Calculated properties

[the study of a defect (r2SCAN+rVV10, against HSE06's band edges)] CuTe2I in No. 14, H at an interstitial site: defect's formation energy in mid-gap, under the growth that favours it = 1.62 eV
[r2SCANh] RbNaMg2H6 in No. 123: volume = 12 Å³/atom
[r2SCAN+rVV10] CsIrPtSb2 in No. 119: net moment = 0.0 μB/atom
[PBE] MoN on nitride planes Al·Al·Ga·Al·Ga·Al·Ga·Al·Ga·Al·Ga·Al·Ga on GaN at +0% strain, In in channel plane 2 (remark: planes in order from the GaN): sheet density = 14.8 10¹²/cm², mean barrier height = 0.980 eV, least buckling of a nitride plane = 0.58 Å, depth of the electron gas = 3.78 Å, subband splitting = 0.816 eV
[DFT-r2SCAN] HfO2: polar orthorhombic HfO2 with 2 O, 1 Zr and 2 H added, and 1 Hf removed, in charge state +2, structure f937c7: energy from the start = -1.06 eV
[HSE with exchange set by host (25% Si, 33% Ge)] Ge, doped with 10^19.75 cm⁻³ Ga, grown at 900 °C: log10 of the holes per cm³ = 19.75, acceptor level = 0.00983 eV, supersaturation = -0.644 eV
[DFT-r2SCAN] LaRh2P2 in No. 129: volume = 17 Å³/atom
[HSE06 with charged-cell correction] Nb-doped MoSe2 (10^20.6 cm⁻³) grown at 1100 °C with an anion share of 0.7: acceptor level = 0.151 eV
[DFT-r2SCAN] HfAgGa(10-12) slab in No. 187: surface energy = 1.5 J/m2
[DFT-r2SCAN] PrNi2Ge2 in No. 139 (remark: 4f moments left out): net moment = 0.0 μB/atom
[r2SCAN+rVV10] RuMo2Se4 in No. 2, neutral vacant Se site, Se-rich regime: defect formation energy = 3.1 eV
[r2SCAN] MoS2 with 30% WS2, doped with 10^20.7 cm⁻³ Ta, grown at 1100 °C with anion share 1 and 10^−4 bar of hydrogen, annealed at 675 °C (remark: hydrogen from H2 or its compound with the anion, whichever gives it the lower chemical potential): log10 of the holes per cm³ = 20.70, acceptor level = 0.102 eV, supersaturation = 0.0485 eV
[RPBE harmonic vibrations] +1.5%-strained Rh/Ru(0001) at 220 °C: C-O stretch of atop CO = 2019 cm⁻¹
[r2SCAN] 4H-SiC, doped with 10^17.6 cm⁻³ Al and 10^19.8 cm⁻³ Ge, grown at 1400 °C with anion share 1 (remark: an upper limit): log10 of the compensating charge per cm³ = 12
[HSE06+D3] B4TeSe3 in Pm: computed band gap = 2.2 eV
[DFT-r2SCAN] Si3As2 in No. 12: computed band gap = 0.1 eV
[r2SCAN+rVV10] PtSbS in No. 198: volume = 20 Å³/atom
[optB86b-vdW] CsLiO in No. 64: density = 4.40 g/cm³, energy above competing phases = 25 meV/atom
[DFT-r2SCAN] CsCaRh4Ge4 in P4/mmm: net moment = 0.0 μB/atom
[HSE06+D3] KLiBi2O6 in No. 162: computed least direct gap = 3.41 eV, density = 5.86 g/cm³, energy above competing phases = 62 meV/atom
[DFT-r2SCAN] W3Si4 in No. 139: density = 11.47 g/cm³, cohesive energy = 6.35 eV/atom, states at Fermi level = 0.148 per eV per atom
[DFT-r2SCAN] yttrium oxytungstate (Y2WO6) in No. 113: volume = 13 Å³/atom; vs lab value: Y2WO6 (P212121): volume 12.98 Å³/atom (diffraction)
[DFT-r2SCAN] Ba2SiSe4 in No. 11: energy of formation = -1.7 eV/atom
[r2SCAN+rVV10] SrCeN2 in No. 166: density = 6.25 g/cm³, energy above competing phases = -119 meV/atom, cohesive energy = 5.43 eV/atom
[DFT-PBE] NbRh5 in No. 166: energy of formation = -0.3 eV/atom
[DFT-HSE06] SrIn2Bi2 in No. 194: computed band gap = 0.0 eV
[DFT-PBE] platinum monoboride (PtB) in No. 164: energy of formation = -0.2 eV/atom
[r2SCAN+rVV10] Ta7Mo2Pb(001) slab in No. 129: surface energy = 0.3 J/m2
[DFT-r2SCAN] Ti4As5 in No. 164: energy of formation = -0.9 eV/atom
[r2SCAN+rVV10] Ag2MgBr4 in No. 227: volume = 27 Å³/atom
[r2SCAN+rVV10] rock-salt KCl in Fm-3m: net moment = 0.0 μB/atom
[r2SCAN with broken-symmetry determinants] NV⁻ center in 3C-SiC with 3% ¹³C and 0.58% ²⁹Si under (+1.2, +1.2, 0)% strain: zero-spin state above the triplet = 0.19 eV